Simulation summary

Compound  Space group  System  Method  Result  lab value
Dy<sub>3</sub>BiO<sub>3</sub>  C2/m  -  DFT (r2SCAN)  elastic shear modulus 48 GPa; elastic modulus 126 GPa  -
AlSe  P6<sub>3</sub>/mmc  -  optB86b-vdW  energy barrier for interlayer sliding 1.08 meV Å⁻²; interlayer sliding barrier (at the harder gap if there are two) 1.08 meV Å⁻²  -
Cs<sub>5</sub>P<sub>2</sub>I<sub>2</sub>(100)  Cmce  -  r2SCAN+rVV10  E<sub>vac</sub> − E<sub>VBM</sub> 3.06 eV  -
Li<sub>2</sub>CuO<sub>2</sub>(011)  Immm  -  DFT (r2SCAN)  r2SCAN-calculated energy of nondissociative adsorption of H<sub>2</sub> -0.09 eV  -
tetragonal InTe  I4/mcm  -  r2SCAN+rVV10  volume 32.0 Å³ per atom  InTe (Fm-3m): volume = 29.22 Å³/atom (diffraction)
Er<sub>4</sub>Sb<sub>3</sub>Se  I4/mmm  -  r2SCAN+rVV10  volume 27.1 Å³ per atom  -
Ag<sub>6</sub>SiO<sub>4</sub>(SO<sub>4</sub>)  I4<sub>1</sub>/amd  point defect Br<sub>i</sub>  the study of a defect (r2SCAN, against HSE06's band edges, with one trapped carrier's self-interaction removed)  defect formation energy (DFE) with E<sub>F</sub> at the center of the band gap, under defect-favoring growth conditions 2.52 eV; ΔE<sub>f</sub> of the interstitial (E<sub>F</sub> at mid-gap, μ of the pure element) 1.44 eV  -
Pd4Au3Zn  I4/mmm  -  DFT (r2SCAN)  K<sub>0</sub> 154 GPa  -